First-principles data

With DFT (PBEsol), we obtain for Hg2ZnN2 (I4/mmm) (on the lattice of Cd2ZnN2) a DOS within ~0.2 eV of E<sub>F</sub> of 0.237 states/eV per atom. With WC, we obtain for Fe<sub>2</sub>Co<sub>2</sub>Pd<sub>3</sub>Ni (P2/m) (+0.8% biaxial strain in the (001) plane) a DOS within ~0.2 eV of E<sub>F</sub> of 0.930 states/eV per atom, a DOS spin polarization near E<sub>F</sub> of -69.11 % and a highest spin magnetic moment among all atomic sites of 2.981 μB. Calculations on AgCu<sub>2</sub>Sn (Fm-3m) (+3% biaxial strain in the (111) plane) with DFT (PBE) yield a DOS within ~0.2 eV of E<sub>F</sub> of 0.240 states/eV per atom, an average Fermi velocity of 10.91 10⁵ m/s, an E<sub>strain</sub> of 14.52 meV/atom and an average in-plane stress (σ<sub>xx</sub> + σ<sub>yy</sub>)/2 (tensile > 0) of 4.691 GPa. Calculations on AgGaSeTe (Cm) (-1.6% uniaxial strain along [001]) with r2SCAN+rVV10 yield a DOS within ~0.2 eV of E<sub>F</sub> of 0.353 states/eV per atom and an average Fermi velocity of 6.750 10⁵ m/s. Calculations on CaCu5-type LaCo<sub>5</sub> (P6/mmm) with r2SCAN meta-GGA yield a DOS within ~0.2 eV of E<sub>F</sub> of 1.334 states/eV per atom, a DOS spin polarization near E<sub>F</sub> of -77.94 % and a highest spin magnetic moment among all atomic sites of 1.755 μB. As measured, it has an ordered moment of 1.76 μB (for Co, 293 K, time-of-flight neutron powder diffraction). Calculations on α-Sn (Fd-3m) with PBE+D3(BJ) (remark: doubtful) yield a DOS within ~0.2 eV of E<sub>F</sub> of 0.061 states/eV per atom. Calculations on Ti2MoPtSi4 (Pm) (+2% biaxial strain in the (001) plane) with WC (remark: doubtful: the average over energy may be far from the value at the Fermi level itself, and can even change the other way) yield a DOS within ~0.2 eV of E<sub>F</sub> of 0.649 states/eV per atom. Calculations on WNbS3Te (P3m1) (+1.6% biaxial strain in the (0001) plane) with PBE+D3(BJ) yield a DOS within ~0.2 eV of E<sub>F</sub> of 0.866 states/eV per atom, an E<sub>strain</sub> of 2.556 meV/atom and an average in-plane stress (σ<sub>xx</sub> + σ<sub>yy</sub>)/2 (tensile > 0) of 0.434 GPa. With PBE+D3(BJ), we obtain for VSClBr (Imm2) a DOS within ~0.2 eV of E<sub>F</sub> of 0.595 states/eV per atom, an average Fermi velocity of 1.292 10⁵ m/s, a DOS spin polarization near E<sub>F</sub> of 98.51 % and a highest spin magnetic moment among all atomic sites of 1.276 μB. With DFT (PBEsol), we obtain for Ti2Mo2C3 (R3m) (+2% biaxial strain in the (0001) plane) a DOS within ~0.2 eV of E<sub>F</sub> of 0.582 states/eV per atom, an E<sub>strain</sub> of 14.45 meV/atom and an average in-plane stress (σ<sub>xx</sub> + σ<sub>yy</sub>)/2 (tensile > 0) of 10.06 GPa. With r2SCAN meta-GGA, we obtain for Sb<sub>4</sub>N<sub>5</sub> (I4/m) a DOS within ~0.2 eV of E<sub>F</sub> of 0.236 states/eV per atom. With r2SCAN meta-GGA, we obtain for SnSi<sub>4</sub>C (P3m1) (-0.8% biaxial strain in the (0001) plane) a DOS within ~0.2 eV of E<sub>F</sub> of 0.186 states/eV per atom, an E<sub>strain</sub> of 1.273 meV/atom and an average in-plane stress (σ<sub>xx</sub> + σ<sub>yy</sub>)/2 (tensile > 0) of -1.249 GPa.